Computed values

| compound | symmetry | system | theory | result | experiment |
|---|---|---|---|---|---|
| CoNiSi2 | Pmn21 | - | optB88-vdW | volume 12.2 Å³/atom | - |
| B2 CaTl | - | under +1.12% shear between [001] and [110] | PBE+D3(BJ) | calculated energy gap 0.00 eV | - |
| EuVS4 (europium vanadium sulfide) | No. 141 | - | DFT-PBEsol | formation energy per atom -1.10 eV atom⁻¹ | - |
| Sn3PtTe8 | C2/m | - | r2SCAN+rVV10 | volume 29.3 Å³/atom | - |
| SiO2 | No. 180 | +1.5% [1-100] uniaxial strain | DFT (r2SCAN) | volume 13.7 Å³/atom | unstrained SiO2 (P6222): volume 13.23 Å³/atom (diffraction) |
| Ga2AlN3 (gallium aluminum nitride) | No. 156 | - | LDA (VWN) | electron effective mass m* 0.22 mₑ | - |
| ZnSi2O5 | No. 63 | - | SevenNet-l3i5 (machine-learned potential) | min. optical phonon freq. at Γ (imag. as negative) 96.01 1/cm | - |
| Ag-Pd-Sn compound Ag2PdSn | No. 6 | - | SevenNet-l3i5 (machine-learned potential) | modulus of rigidity (Hill average) 18.63 GPa; polycrystalline Young's modulus (Hill) 52.45 GPa | - |
| As2Te3 | - | sheet | DFT (LDA) | E_vac − E_CBM 4.21 eV | - |
| AuGaCl4 (gold gallium chloride) | No. 12 | - | PBE+D3(BJ) | length of lattice vector a 11.65 Å; cell parameter along the b axis 3.555 Å; c lattice constant 6.960 Å; D_calc 4.824 g/cm3; mean nearest-neighbor separation 2.440 Å; cell angle beta (conventional cell) 102.7 deg | - |
| TlNaTiF6 (thallium sodium titanium fluoride) | No. 216 | - | DFT-PBE | min. optical phonon freq. at Γ (imag. as negative) 58.68 1/cm; average ε_∞ 2.435 | - |
| Al3P2As | No. 119 | - | vdW-DF2 | min. optical phonon freq. at Γ (imag. as negative) 113.4 1/cm | - |